1. ordered CdTe₀.₇₅Se₀.₂₅ (No. 215), (111) in-plane biaxial strain of -3%: HSE06@PBE calculated minimum vertical band gap 1.336 eV
2. C2 N4 Si1 (No. 9), [010], [001] shear strain component = +2.25%: GGA-PBE calculated minimum vertical band gap 1.747 eV
3. ordered SrZr₀.₅Ti₀.₅O₃ (No. 87), at p = 6 GPa: GGA-PBEsol calculated minimum vertical band gap 2.822 eV
4. O2 Sn1 Zn1, nanosheet: GGA-PBEsol calculated minimum vertical band gap 1.101 eV
5. Bi2 Ge1 Sb2 Te7 (No. 156), (0001) in-plane biaxial strain of -3%: HSE06@PBE calculated minimum vertical band gap 0.633 eV
6. ordered Ga₁.₅Al₀.₅O₃ (No. 8): PBE0@PBE calculated minimum vertical band gap 5.253 eV; vs expt.: Ga1.5Al0.5O3 (alloy, monoclinic beta, C2/m): band gap = 5.15 eV (film, XPS energy loss onset)
7. PbSiP2 (P3m1): PBE+D3(BJ) calculated minimum vertical band gap 0.869 eV
8. Pt1 Se2, nanosheet, -2.4% in-plane uniaxial strain perpendicular to the shortest lattice vector: GLLB-SC calculated minimum vertical band gap 2.067 eV
9. ordered CdSe₀.₅Te₀.₅ (No. 156), (0001) in-plane biaxial strain of -1.5%: HSE calculated minimum vertical band gap 0.815 eV
10. Pt2 S2 Se1 Sn1 Te3, nanosheet, uniaxial strain of +2.4% parallel to the shortest primitive vector: GGA-PBEsol calculated minimum vertical band gap 1.286 eV
11. La3 O6 Y1 (No. 156): GGA-PBEsol calculated minimum vertical band gap 3.908 eV
12. Mo4SSe6Te (Pm): HSE06@PBE calculated minimum vertical band gap 1.414 eV